Calculated properties

Compound & Space group & Functional & Remark & Result & lab value \\
\hline
monoclinic In$_2$Ga$_2$AsN$_3$ & Pm, No. 6 & PET-MAD-S 1.6 (machine-learned potential) & - & shear modulus (VRH average) 55.22 GPa; isotropic Young's modulus in the Voigt–Reuss–Hill (VRH) scheme 143.5 GPa; Γ-point frequency of the computational cell's topmost phonon branch 573.9 cm^-1; alloy formation enthalpy from the Pmc21 parent compounds InGaN$_2$ and InGaAs$_2$ 232.7 meV/atom & - \\
rhombohedral Cd$_2$Zn$_3$Se$_2$Te$_3$ & R3m, No. 160 & DFT (PBE) & - & shear modulus (VRH average) 18.24 GPa; isotropic Young's modulus in the Voigt–Reuss–Hill (VRH) scheme 47.96 GPa; elastic modulus C$_{11}$ 70.00 GPa; elastic modulus C$_{12}$ 29.81 GPa; elastic modulus C$_{13}$ 26.77 GPa & - \\
rhombohedral ZnHfO$_3$ & R3c, No. 161 & SevenNet-l3i5 (machine-learned potential) & - & shear modulus (VRH average) 72.47 GPa; isotropic Young's modulus in the Voigt–Reuss–Hill (VRH) scheme 186.6 GPa; elastic modulus C$_{11}$ 267.4 GPa; elastic modulus C$_{12}$ 111.5 GPa; elastic modulus C$_{13}$ 92.69 GPa; elastic modulus C$_{33}$ 205.0 GPa & - \\
rhombohedral Li$_2$TaNbO$_6$ & R3, No. 146 & DFT (r2SCAN) & - & shear modulus (VRH average) 79.44 GPa; isotropic Young's modulus in the Voigt–Reuss–Hill (VRH) scheme 196.7 GPa; alloy formation enthalpy from the R3c parent compounds LiNbO$_3$ and LiTaO$_3$ 1.969 meV/atom; Poisson's ratio ν$_H$ in the Hill approximation 0.238; longitudinal sound velocity v$_l$ (polycrystalline) 6.182 km s⁻¹; transverse elastic wave velocity in the polycrystal 3.625 km s⁻¹ & - \\
monoclinic In$_6$Te$_3$Se$_2$S & Cm, No. 8 & PET-OMat-S+D3(BJ) (machine-learned potential) & - & shear modulus (VRH average) 12.23 GPa; isotropic Young's modulus in the Voigt–Reuss–Hill (VRH) scheme 31.79 GPa; Poisson's ratio ν$_H$ in the Hill approximation 0.300 & - \\
monoclinic Sb$_8$S$_6$TeSe$_5$ & Pm, No. 6 & MACE-MPA-0+D3(BJ) (machine-learned potential) & - & shear modulus (VRH average) 12.47 GPa; isotropic Young's modulus in the Voigt–Reuss–Hill (VRH) scheme 32.50 GPa; Γ-point frequency of the computational cell's topmost phonon branch 303.6 cm^-1; alloy formation enthalpy from the P21/m parent compounds Sb$_4$S$_3$Se$_3$ and Sb$_4$S$_3$Te$_3$ -1.444 meV/atom; Poisson's ratio ν$_H$ in the Hill approximation 0.303 & - \\
hexagonal CrTaC$_2$ & P$\bar{6}$, No. 174 & PET-OMat-S (machine-learned potential) & - & shear modulus (VRH average) 100.2 GPa; isotropic Young's modulus in the Voigt–Reuss–Hill (VRH) scheme 269.9 GPa; elastic modulus C$_{11}$ 393.8 GPa; elastic modulus C$_{12}$ 275.0 GPa; elastic modulus C$_{13}$ 186.2 GPa; elastic modulus C$_{33}$ 575.1 GPa & - \\
monoclinic Sc$_2$InGa$_2$N$_5$ & Cm, No. 8 & PET-OMAD-S+D3(BJ) (machine-learned potential) & - & shear modulus (VRH average) 112.5 GPa; isotropic Young's modulus in the Voigt–Reuss–Hill (VRH) scheme 283.4 GPa; Γ-point frequency of the computational cell's topmost phonon branch 636.9 cm^-1; Poisson's ratio ν$_H$ in the Hill approximation 0.260; longitudinal sound velocity v$_l$ (polycrystalline) 7.301 km s⁻¹; transverse elastic wave velocity in the polycrystal 4.160 km s⁻¹ & - \\
orthorhombic VPtNi & Imm2, No. 44 & SevenNet-0 (machine-learned potential) & - & shear modulus (VRH average) 49.20 GPa; isotropic Young's modulus in the Voigt–Reuss–Hill (VRH) scheme 135.9 GPa & - \\
rock-salt SnTe & Fm-3m & vdW-DF & - & shear modulus (VRH average) 24.38 GPa; isotropic Young's modulus in the Voigt–Reuss–Hill (VRH) scheme 59.47 GPa; elastic modulus C$_{11}$ 95.14 GPa; elastic modulus C$_{12}$ 5.46 GPa; elastic modulus C$_{44}$ 15.81 GPa; Poisson's ratio ν$_H$ in the Hill approximation 0.220 & shear modulus = 19.7 GPa (ultrasonic pulse echo), Young's modulus = 51.2 GPa (ultrasonic pulse echo), C11 = 112.5 GPa (298 K), C12 = 2.1 GPa (cubic, 293 K), C44 = 11.33 GPa (rock salt, 300 K), Poisson's ratio = 0.267 (isotropic average of measured elastic constants) \\
monoclinic PdPt$_3$Ge$_2$Si$_2$ & Pm, No. 6 & MACE-MPA-0 (machine-learned potential) & - & shear modulus (VRH average) 52.28 GPa; isotropic Young's modulus in the Voigt–Reuss–Hill (VRH) scheme 141.0 GPa; Γ-point frequency of the computational cell's topmost phonon branch 349.0 cm^-1; alloy formation enthalpy from the Pmn21 parent compounds Pd$_2$GeSi and Pt$_2$GeSi -8.226 meV/atom; Poisson's ratio ν$_H$ in the Hill approximation 0.349; longitudinal sound velocity v$_l$ (polycrystalline) 4.392 km s⁻¹ & - \\
monoclinic Hf$_3$Zr$_3$C$_2$N$_4$ & Pm, No. 6 & PET-OMat-S (machine-learned potential) & - & shear modulus (VRH average) 149.6 GPa; isotropic Young's modulus in the Voigt–Reuss–Hill (VRH) scheme 370.4 GPa; Γ-point frequency of the computational cell's topmost phonon branch 605.2 cm^-1; alloy formation enthalpy from the P21/m parent compounds Hf$_3$CN$_2$ and Zr$_3$CN$_2$ 2.585 meV/atom; Poisson's ratio ν$_H$ in the Hill approximation 0.238; longitudinal sound velocity v$_l$ (polycrystalline) 6.571 km s⁻¹ & - \\
orthorhombic Sn$_2$SiGeO$_8$ & Immm, No. 71 & rigid-ion Morse (force field) & - & shear modulus (VRH average) 117.8 GPa; isotropic Young's modulus in the Voigt–Reuss–Hill (VRH) scheme 304.3 GPa; Γ-point frequency of the computational cell's topmost phonon branch 961.0 cm^-1; Poisson's ratio ν$_H$ in the Hill approximation 0.292; longitudinal sound velocity v$_l$ (polycrystalline) 8.038 km s⁻¹; transverse elastic wave velocity in the polycrystal 4.355 km s⁻¹ & - \\
BiSbSeTe2 & P2/m & PBE+D3(BJ) & - & shear modulus (VRH average) 24.26 GPa; isotropic Young's modulus in the Voigt–Reuss–Hill (VRH) scheme 60.35 GPa; Poisson's ratio ν$_H$ in the Hill approximation 0.244 & - \\
Ga2PAs & Pmn21 & DFT (PBEsol) & - & shear modulus (VRH average) 47.26 GPa; isotropic Young's modulus in the Voigt–Reuss–Hill (VRH) scheme 117.6 GPa; Poisson's ratio ν$_H$ in the Hill approximation 0.245; theoretical Vickers hardness (H$_v$, empirical model) 7.136 GPa; longitudinal sound velocity v$_l$ (polycrystalline) 5.409 km s⁻¹; transverse elastic wave velocity in the polycrystal 3.145 km s⁻¹ & - \\
cubic ordered Si$_{0.625}$Ge$_{0.375}$ & P$\bar{4}$3m, No. 215 & DFT (LDA) & - & shear modulus (VRH average) 62.83 GPa; isotropic Young's modulus in the Voigt–Reuss–Hill (VRH) scheme 152.4 GPa; elastic modulus C$_{11}$ 151.9 GPa; elastic modulus C$_{12}$ 56.92 GPa; elastic modulus C$_{44}$ 75.78 GPa; Poisson's ratio ν$_H$ in the Hill approximation 0.213 & - \\
monoclinic Ca$_4$SnPbO$_8$ & P2/m, No. 10 & DFT (PBE) & - & shear modulus (VRH average) 56.72 GPa; isotropic Young's modulus in the Voigt–Reuss–Hill (VRH) scheme 145.2 GPa; Γ-point frequency of the computational cell's topmost phonon branch 562.9 cm^-1; alloy formation enthalpy from the Pbam parent compounds Ca$_2$PbO$_4$ and Ca$_2$SnO$_4$ 3.412 meV/atom; Poisson's ratio ν$_H$ in the Hill approximation 0.280; longitudinal sound velocity v$_l$ (polycrystalline) 5.953 km s⁻¹ & - \\
trigonal BaSr$_2$Ti$_3$O$_9$ & P$\bar{3}$m1, No. 164 & MACE-MPA-0 (machine-learned potential) & - & shear modulus (VRH average) 106.6 GPa; isotropic Young's modulus in the Voigt–Reuss–Hill (VRH) scheme 265.5 GPa; elastic modulus C$_{11}$ 321.6 GPa; elastic modulus C$_{12}$ 103.8 GPa; elastic modulus C$_{13}$ 97.33 GPa; elastic modulus C$_{33}$ 324.1 GPa & - \\
chalcopyrite CdSiAs$_2$ & - & DFT (LDA) & - & shear modulus (VRH average) 35.01 GPa; isotropic Young's modulus in the Voigt–Reuss–Hill (VRH) scheme 90.22 GPa; elastic modulus C$_{11}$ 106.9 GPa; elastic modulus C$_{12}$ 53.86 GPa; elastic modulus C$_{13}$ 56.52 GPa; elastic modulus C$_{33}$ 93.08 GPa & - \\
trigonal RuRh$_2$Al$_3$ & P$\bar{3}$m1, No. 164 & MACE-MPA-0 (machine-learned potential) & - & shear modulus (VRH average) 128.8 GPa; isotropic Young's modulus in the Voigt–Reuss–Hill (VRH) scheme 320.7 GPa; Γ-point frequency of the computational cell's topmost phonon branch 313.9 cm^-1; alloy formation enthalpy from the Pm$\bar{3}$m parent compounds RuAl and RhAl -30.56 meV/atom; Poisson's ratio ν$_H$ in the Hill approximation 0.245; longitudinal sound velocity v$_l$ (polycrystalline) 6.926 km s⁻¹ & - \\
monoclinic In$_2$Ga$_4$PSb$_4$As & Pm, No. 6 & SevenNet-l3i5 (machine-learned potential) & - & shear modulus (VRH average) 19.89 GPa; isotropic Young's modulus in the Voigt–Reuss–Hill (VRH) scheme 51.44 GPa; Γ-point frequency of the computational cell's topmost phonon branch 313.9 cm^-1; alloy formation enthalpy from the Pm parent compounds In$_2$Ga$_4$PAs$_5$ and In$_2$Ga$_4$PSb$_5$ 5.815 meV/atom; Poisson's ratio ν$_H$ in the Hill approximation 0.293; theoretical Vickers hardness (H$_v$, empirical model) 3.003 GPa & - \\
monoclinic Zr$_3$SSe$_5$ & Cm, No. 8 & PBE+D3(BJ) & - & shear modulus (VRH average) 26.72 GPa; isotropic Young's modulus in the Voigt–Reuss–Hill (VRH) scheme 64.54 GPa; Poisson's ratio ν$_H$ in the Hill approximation 0.207 & - \\
WVO4 & Cmmm & PET-OMat-S (machine-learned potential) & doubtful: it relaxed to a cell whose proportions differ from the given one's by over 8% & shear modulus (VRH average) 81.86 GPa; isotropic Young's modulus in the Voigt–Reuss–Hill (VRH) scheme 217.5 GPa & - \\
monoclinic CuAlSSe & Cc, No. 9 & PET-OMAD-S+D3(BJ) (machine-learned potential) & - & shear modulus (VRH average) 28.35 GPa; isotropic Young's modulus in the Voigt–Reuss–Hill (VRH) scheme 76.55 GPa & - \\
rhombohedral BiSb$_3$Se$_6$ & R3m, No. 160 & DFT (LDA) & - & shear modulus (VRH average) 29.95 GPa; isotropic Young's modulus in the Voigt–Reuss–Hill (VRH) scheme 74.32 GPa; elastic modulus C$_{11}$ 102.4 GPa; elastic modulus C$_{12}$ 28.32 GPa; elastic modulus C$_{13}$ 30.77 GPa; elastic modulus C$_{33}$ 59.00 GPa & - \\
monoclinic TaGaAs & C2, No. 5 & MACE-MPA-0 (machine-learned potential) & - & shear modulus (VRH average) 82.14 GPa; isotropic Young's modulus in the Voigt–Reuss–Hill (VRH) scheme 216.8 GPa & - \\
cubic ordered Sn$_{0.375}$Si$_{0.125}$Ge$_{0.5}$ & P$\bar{4}$3m, No. 215 & DFT (LDA) & - & shear modulus (VRH average) 41.37 GPa; isotropic Young's modulus in the Voigt–Reuss–Hill (VRH) scheme 101.3 GPa; alloy formation enthalpy from the F$\bar{4}$3m parent compounds SiGe and SnGe 26.73 meV/atom; Poisson's ratio ν$_H$ in the Hill approximation 0.225; theoretical Vickers hardness (H$_v$, empirical model) 6.247 GPa; longitudinal sound velocity v$_l$ (polycrystalline) 4.598 km s⁻¹ & - \\
rhombohedral Al$_2$CS & R3m, No. 160 & DFT (PBE) & - & shear modulus (VRH average) 58.27 GPa; isotropic Young's modulus in the Voigt–Reuss–Hill (VRH) scheme 143.6 GPa; elastic modulus C$_{11}$ 217.5 GPa; elastic modulus C$_{12}$ 61.36 GPa; elastic modulus C$_{13}$ 31.29 GPa & - \\
hexagonal Li$_2$AuP & P6$_3$/mmc, No. 194 & PET-OMat-S (machine-learned potential) & - & shear modulus (VRH average) 30.60 GPa; isotropic Young's modulus in the Voigt–Reuss–Hill (VRH) scheme 78.46 GPa; elastic modulus C$_{11}$ 137.3 GPa; elastic modulus C$_{12}$ 66.15 GPa; elastic modulus C$_{13}$ 20.06 GPa; elastic modulus C$_{33}$ 85.62 GPa & - \\
rhombohedral Ta$_2$Nb$_2$C$_3$ & R3m, No. 160 & MACE-MPA-0 (machine-learned potential) & - & shear modulus (VRH average) 77.89 GPa; isotropic Young's modulus in the Voigt–Reuss–Hill (VRH) scheme 214.8 GPa; elastic modulus C$_{11}$ 516.9 GPa; elastic modulus C$_{12}$ 212.6 GPa; elastic modulus C$_{13}$ 190.2 GPa; elastic modulus C$_{33}$ 451.6 GPa & - \\
tetragonal FeCo$_2$Pd & P4mm, No. 99 & EAM (force field) & - & shear modulus (VRH average) 51.20 GPa; isotropic Young's modulus in the Voigt–Reuss–Hill (VRH) scheme 139.8 GPa; elastic modulus C$_{11}$ 249.5 GPa; elastic modulus C$_{12}$ 114.6 GPa; elastic modulus C$_{13}$ 163.1 GPa; elastic modulus C$_{33}$ 179.9 GPa & - \\
orthorhombic Ti$_2$TaNbSi$_8$ & C222, No. 21 & PET-OMat-S (machine-learned potential) & - & shear modulus (VRH average) 116.5 GPa; isotropic Young's modulus in the Voigt–Reuss–Hill (VRH) scheme 280.8 GPa; Γ-point frequency of the computational cell's topmost phonon branch 416.8 cm^-1; alloy formation enthalpy from the F222 parent compounds TiNbSi$_4$ and TiTaSi$_4$ -0.273 meV/atom & - \\